| crystal | space group | theory | average volume per atom [A^3/atom] | experiment |
|---|---|---|---|---|
| AgCuS | Fddd | DFT (r2SCAN) | 19 | AgCuS (Pmc21): volume = 17.58 Å³/atom (13 K, diffraction) |
| C7H10CuN2O6 | P-1 | r²SCAN+rVV10 | 9 | - |
| SrCo2B2 | I4/mmm | DFT (r2SCAN) | 14 | - |
| MgCoSiO4 | Pnma | r²SCAN+U | 10 | - |
| Sc4HfGa5 | P4/mmm | DFT (r2SCAN) | 18 | - |
| ordered Hf0.5Zr0.5Ni2 | F-43m | DFT (r2SCAN) | 14 | - |
| Zr11Ir4Zn9 | Cmmm | DFT (r2SCAN) | 19 | - |
| Hf2RhIrBi2 | Pm | DFT (r2SCAN) | 22 | - |
| C20H11NO2 | C2/c | r²SCAN+rVV10 | 9 | - |
| MgZr2Au6 | C2/m | DFT (r2SCAN) | 18 | - |
| Pd3Au2Ga2 | C2/m | DFT (r2SCAN) | 16 | - |
| CsBeAuS2 | Cmme | r²SCAN+rVV10 | 24 | - |
| Yb4As3 | I-43d | r²SCAN+rVV10 | 24 | Yb4As3 (R3c): volume = 24.48 Å³/atom (diffraction) |
| Cs2AcPu2O7 | I4/mmm | r²SCAN+U | 19 | - |
| Ca2Mg3 | P4/mmm | DFT (r2SCAN) | 29 | - |
| Sr11Mg2Si10 | C2/m | DFT (r2SCAN) | 28 | - |
| NaBiWTeO8 | I-4 | DFT (r2SCAN) | 13 | - |
| Mg8Pt2Bi3 | Cmmm | DFT (r2SCAN) | 23 | - |
| CsAg2I3 | Pnma | r²SCAN+rVV10 | 39 | volume = 39.52 Å³/atom (diffraction) |
| YCo4Si6 | I-42m | DFT (r2SCAN) | 14 | - |
| Rb3Sr2UTe6 | C2/m | r²SCAN+rVV10 | 40 | - |
| Cs2Pt3US6 | Fmmm | r²SCAN+rVV10 | 26 | volume = 25.85 Å³/atom (101 K, diffraction) |
| C12H13NO3 | P21 | r²SCAN+rVV10 | 9 | - |
| ordered Ca3Mg1.5Zn0.5 | P21/m | DFT (r2SCAN) | 32 | - |
| RbUBr4 | C2/c | r²SCAN+U | 37 | - |
| C7H7N3O | P21/c | r²SCAN+rVV10 | 9 | - |
| CaSn2F11 | Ibam | DFT (r2SCAN) | 16 | - |
| Ta5Nb6Mo | Cmmm | DFT (r2SCAN) | 18 | - |
| NpCuAsH | P4/nmm | DFT (r2SCAN) | 15 | - |
| Fe7Ge4 | P-6m2 | DFT (r2SCAN) | 13 | - |
| Hf3Cu2Al3 | Cmcm | DFT (r2SCAN) | 17 | - |
| RbSrTiBr6 | Cc | r²SCAN+U+rVV10 | 31 | - |